Computed values

1. tetragonal MgY2Sc(110) in P4/mmm, film 5.0 angstroms in thickness: DFT (PBEsol) surface energy γ 1.03 J/m²
2. monoclinic AgAuB2O4 in C2: HSE06+D3 calculated E_g 3.64 eV
3. orthorhombic Mn4Co6SiGe in Amm2: TASK calculated E_g 0.00 eV
4. rhombohedral Te2As2S in R-3m, 2D form, 1L: rVV10 electron band mass 0.09 mₑ
5. MgCd5S6 in P3m1, Se substituting for S (site 2 of 6), 1 in 18: r2SCAN-L (remark: doubtful: it includes the strain energy of another functional's geometry) substitution energy E_sub 0.20 eV
6. monoclinic Ti3MoN2(110) in C2/m, film 11.3 angstroms in thickness: rev-vdW-DF2 near-Fermi-level density of states (DOS, window half-width ≈ 0.2 eV) 0.731 states/eV per atom
7. monoclinic Mg2PdAu8(001) in C2/m, film 12.4 angstroms in thickness: hybrid DFT (HSE06) work function 4.67 eV
8. hexagonal MgMoN2 in P63/mmc, Fe at the Mo position (Fe_{Mo}), substituted fraction x = 1/8: hybrid DFT (HSE06) (remark: doubtful: it includes the strain energy of another functional's geometry) substitution energy E_sub 3.98 eV
9. orthorhombic Na2LiLu3Rh3Sb3 in Imm2: DFT (PBEsol) formation energy from the elements -0.64 eV atom⁻¹
10. SnGaF5 in C2/c, Bi substituting for Sn, 1 in 4: DFT-LDA total spin moment per cell 1 μ_B, largest local magnetic moment (spin contribution) 0.335 μ_B
11. CsGaP in Immm: PET-OMAD-S (machine-learned potential) formation energy from the elements -0.38 eV atom⁻¹
12. ramsdellite TiO2(100) in Pnma, film 14.1 angstroms in thickness: OFR2 ionization energy 7.80 eV [expt.: TiO2 (anatase, I41/amd): ionisation energy 7.3 eV (valence band maximum relative to vacuum)]
13. triclinic Ta4VMoC4 in P-1: DFT (PBEsol) near-Fermi-level density of states (DOS, window half-width ≈ 0.4 eV) 0.562 states/eV per atom
14. tetragonal Ba2Au3Zn4Sn in P-4m2, neutral C at an interstitial site (C_{i}), vs. pure elements, 30 atoms/cell: PET-MAD-S 1.6 (machine-learned potential) defect formation enthalpy ΔH_f 2.78 eV
15. FeRh2Co in I-4m2, (100) surface, 5.5 Å film: DFT (PBEsol) calculated E_g 0.00 eV
16. tetragonal CoPtNi2 in P4/mmm, neutral Pt vacancy (V_{Pt}), vs. pure elements, 32 atoms/cell: r2SCAN+rVV10 (remark: doubtful: it includes the strain energy of another functional's geometry) defect formation enthalpy ΔH_f 2.85 eV
17. BaSrSi3 in Amm2: hybrid DFT (HSE06) near-Fermi-level density of states (DOS, window half-width ≈ 0.4 eV) 0.380 states/eV per atom
18. tetragonal Sn6SiO8 in I-4m2, Zn at the Sn position (Zn_{Sn}), substituted fraction x = 1/12: hybrid DFT (HSE06) calculated largest energy gap near the Fermi level 1.987 eV, calculated energy gap between occupied and unoccupied states 1.987 eV
19. Sc3Ga2N5 in Immm, (010) surface, 8.9 Å film: HISS electron affinity (EA) 2.29 eV
20. Hf2Ge in I4/mcm, Ru substituting for Hf, 1 in 16: OFR2 (remark: doubtful: it includes the strain energy of another functional's geometry) substitution energy E_sub 1.29 eV
21. monoclinic NbW3S7Se in Cm, As at the S position (As_{S}) (site 4 of 7), substituted fraction x = 1/14: rev-vdW-DF2 near-Fermi-level density of states (DOS, window half-width ≈ 0.4 eV) 0.308 states/eV per atom
22. monoclinic Sn2Ge2SSe7 in Pm: rVV10 lattice parameter a 6.612 Å, b-axis lattice constant 3.816 Å, c lattice constant 11.82 Å
23. trigonal Ge2As2Te5 in P-3m1, W at the As position (W_{As}), substituted fraction x = 1/8: DFT (r2SCAN) (remark: doubtful: it includes the strain energy of another functional's geometry) substitution energy E_sub 0.87 eV
24. trigonal MgCd4Hg3S8 in P3m1, neutral Cd vacancy (V_{Cd}) (site 2 of 4), cell size N_atoms = 48: DFT (r2SCAN) (remark: doubtful: the moment doesn't fit the electron count, so bands are partly filled on this k-mesh) calculated largest energy gap near the Fermi level 0.688 eV, calculated energy gap between occupied and unoccupied states 0.000 eV
25. lambda-MnO2, neutral Mn vacancy (V_{Mn}), cell size N_atoms = 24: GAM (remark: not the ground state) total spin moment per cell 17 μ_B, largest local magnetic moment (spin contribution) 3.071 μ_B
26. BiBO3 in P21/c, (100) surface, 12.4 Å film: DFT-LDA calculated minimum direct band gap 3.514 eV
27. tetragonal Sc4CNO2(100) in I4/mmm, film 6.7 angstroms in thickness: SevenNet-0 (machine-learned potential) surface energy γ 1.01 J/m²
28. monoclinic LuZn12 in C2/m, In at the Zn position (In_{Zn}) (10-fold site), substituted fraction x = 1/24: DFT (r2SCAN) substitution energy E_sub 0.83 eV
29. triclinic ZrReSe4 in P-1: optB88-vdW near-Fermi-level density of states (DOS, window half-width ≈ 0.4 eV) 0.485 states/eV per atom
30. tetragonal RuNi2Pt2Pd in I-4m2: hybrid DFT (HSE06) (remark: doubtful: the cells may be in different spin or electronic states, so their differences needn't come from the stated change) V/N 13.9 Å^3/atom
31. monoclinic EuIn4 in C2/m: MACE-MPA-0 (machine-learned potential) V/N 28.0 Å^3/atom [expt.: volume 27.29 Å³/atom (diffraction)]
32. TiMo2NbTe8 in Pmm2: r2SCAN+rVV10 volumetric mass density 7.094 g cm⁻³, average nearest-neighbor distance 2.742 Å, lattice parameter a 3.623 Å, b-axis lattice constant 13.84 Å, c lattice constant 6.318 Å, mean bond length at the Te site for 3-fold coordination 2.758 Å